At the r²SCAN level, TaIrCu₃Ni (No. 160) shows a density of 13.91 g/cm3, an average nearest-neighbour interatomic distance of 2.487 Å, a length of lattice vector a of 4.724 Å, a cell parameter along the c axis of 11.54 Å, a Cu–neighbour distance averaged over the 6 closest atoms of 2.361 Å and a Ni–neighbour distance averaged over the 6 closest atoms of 2.357 Å.
At the SCAN+rVV10 level, a slab cut parallel to the (001) plane of Pb₂O₃ (thickness t ≈ 9 Å) shows a valence band maximum below the vacuum level of 5.4 eV.
Experiment gives Fe5Si3 (D8_8 (Mn5Si3 type), P63/mcm) a saturation moment per atom of 0.606 μB (0 K). At the LDA level, Fe5Si3 (Cmmm) shows a net spin moment of 0.5 μB per atom.
According to SG4, a slab cut parallel to the (001) plane of Ir₂RhAl₈ (about 11 Å thick, orientation given in the ordered crystal's axes, with platinum in place of the outermost aluminum) has a workfunction of 5.0 eV.
According to r2SCAN+D4, Va_Br (q = 0) (next to 1 Ca and 2 Hg) in Ca₂HgBr₆ (No. 12) (27-atom supercell, elemental reference states) (remark: doubtful: it includes the strain energy of another functional's geometry) has a formation enthalpy of 2.7 eV.
At the PBEsol+SOC level, LaAlPbGe (No. 156) (remark: doubtful: it includes the strain energy of another functional's geometry) shows a mixing energy relative to LaAlGe₂ and LaAlPb₂ in the P3̄m1 structure of 64.26 meV/atom.
In the lab, BN (F-43m) shows a volume of 5.91 Å³/atom (diffraction). According to r2SCAN+rVV10, BN (No. 187) has an average volume per atom of 9 Å³ per atom.
According to LAK, Ta₆OsRu (No. 123) has an average volume per atom of 18 Å³ per atom.